DFT results

Q: What does r²SCAN+rVV10 give for Na2InAlSe4 [I-4, no. 82]?
A: The magnetic moment per atom is 0.00 μB/atom.

Q: What does r²SCAN give for (H3O)Rb2(HSO4)(SO4)·H2O [P1, no. 1]?
A: The mean atomic volume is 15.4 Å³/atom.

Task: estimate the r²SCAN result for Ba13Ni2In4 [Immm, no. 71].
Answer: mean atomic volume 50.6 Å³/atom

Q: What does r²SCAN give for BaCoSe2 [P4/nmm, no. 129]?
A: The formation energy from the elements is -1.28 eV per atom.

Q: What does r²SCAN give for Y3Mg3Al2Si [P-6, no. 174]?
A: The calculated band gap E_g is 0.00 eV.

Q: What does HSE06 give for KCrSCl2 [P4/mmm, no. 123]?
A: The calculated band gap E_g is 0.00 eV.

Q: What does r²SCAN+U give for BaCo2O4 [P2_12_12_1, no. 19]?
A: The magnetic moment per atom is 0.00 μB/atom.

Q: What does optB86b-vdW give for LiSnN [P6_3mc, no. 186]?
A: The ρ_calc is 5.11 g/cm^3 and the energy relative to the most stable decomposition products is 31 meV atom⁻¹.

Q: What does r²SCAN give for LuIr(BO3)2 [R-3, no. 148]?
A: The magnetic moment per atom is 0.00 μB/atom.

Q: What does r²SCAN+rVV10 give for Cs2RbAuGe4 [Pmn2_1, no. 31]?
A: The ρ_calc is 5.06 g/cm^3, the energy relative to the most stable decomposition products is 1 meV atom⁻¹ and the atomization energy per atom is 3.13 eV per atom.

Q: What does r²SCAN give for La5S8I15 [P1, no. 1]?
A: The mean atomic volume is 44.5 Å³/atom.

Q: What does PBE+U give for AgNiF3 [Pm-3m]?
A: The formation energy from the elements is -1.83 eV per atom.

Task: estimate the r²SCAN result for Na3BiO4 [C2/m, no. 12].
Answer: K_0 72 GPa

Task: estimate the r²SCAN+rVV10 result for PtInI7 [P-1, no. 2].
Answer: ρ_calc 5.63 g/cm^3, energy relative to the most stable decomposition products 52 meV atom⁻¹ and atomization energy per atom 2.42 eV per atom

Q: What does r²SCAN give for CoPS [Pmn2_1, no. 31]?
A: The formation energy from the elements is -0.61 eV per atom.

Q: What does r²SCAN give for SmSbO4 [P2/c, no. 13]?
A: The formation energy from the elements is -2.56 eV per atom.

Q: What does r²SCAN+U give for Pr2CoRuO6 [P2_1/c, no. 14]?
A: The formation energy from the elements is -2.54 eV per atom.

Task: estimate the PBE result for CuAl3O6 [R3].
Answer: calculated direct gap E_g^dir 0.82 eV

Task: estimate the r²SCAN result for ThMnFe [Imma, no. 74].
Answer: maximum atomic magnetic moment μ_max 3.33 Bohr magnetons, μ_0M 0.00 T, magnitude of the spin polarisation P at the Fermi energy 0.0 % and energy change from FM to the most stable non-FM ordering -18 meV per magnetic atom

Q: What does derived from diffusion Monte Carlo on cohesion (with LDA's fixed nodes, against r²SCAN+rVV10) give for α-MgCl2 [R-3m, no. 166]?
A: The decrease in E_coh on going to DMC is 0.13 eV per atom.

Q: What does r²SCAN+rVV10 give for B12Bi [R-3m] (no spin)?
A: The G is 62 GPa and the modulus of elasticity is 143 GPa.

Task: estimate the r²SCAN result for KMoF4 [Immm, no. 71].
Answer: calculated band gap E_g 2.58 eV

Task: estimate the r²SCAN+rVV10 result for Si2O3(OH)2·2H2O [Fdd2, no. 43].
Answer: ρ_calc 1.71 g/cm^3, energy relative to the most stable decomposition products 38 meV atom⁻¹ and atomization energy per atom 4.73 eV per atom

Q: What does r²SCAN give for Cu3O4 [Pnnm, no. 58]?
A: The mean atomic volume is 11.3 Å³/atom.

Task: estimate the r²SCAN+D3 result for PBr2Cl11 [C2, no. 5].
Answer: ρ_calc 2.22 g/cm^3

Q: What does r²SCAN give for Mg3Cu2Si [P-3m1, no. 164]?
A: The magnetic moment per atom is 0.00 μB/atom.

Q: What does HSE06 give for HgSe [R-3, no. 148]?
A: The calculated band gap E_g is 1.18 eV.
Measurements on HgSe (F-43m) find a band gap of 0.0 eV (zero-gap material).

Q: What does r²SCAN give for RbMo3S3 [P6_3/m, no. 176]?
A: The mean atomic volume is 22.7 Å³/atom.

Task: estimate the r²SCANh result for SrPbSe2 [R-3m].
Answer: calculated direct gap E_g^dir 2.32 eV and ρ_calc 6.22 g/cm^3

Q: What does HSE06 give for CaCl2 [Fm-3m, no. 225]?
A: The mean atomic volume is 25.3 Å³/atom.
Measurements on CaCl2 (Pnnm) find a volume of 28.09 Å³/atom (diffraction).

Task: estimate the r²SCAN+D4 result for P2H4S [Cmcm, no. 63].
Answer: magnetic moment per atom 0.00 μB/atom

Task: estimate the r²SCAN+U result for LiCr2AsO6 [R3, no. 146] (element: Li).
Answer: mean binding energy of lithium in the compound 4.46 eV per atom, average voltage for complete lithium deintercalation 4.46 V, ΔV/V_0 on Li insertion (V_0 = volume of the Li-free host) 1.7 %, energy of the fully Li-extracted structure relative to competing phases 132 meV atom⁻¹ and voltage averaged over the extraction of all lithium 4.46 V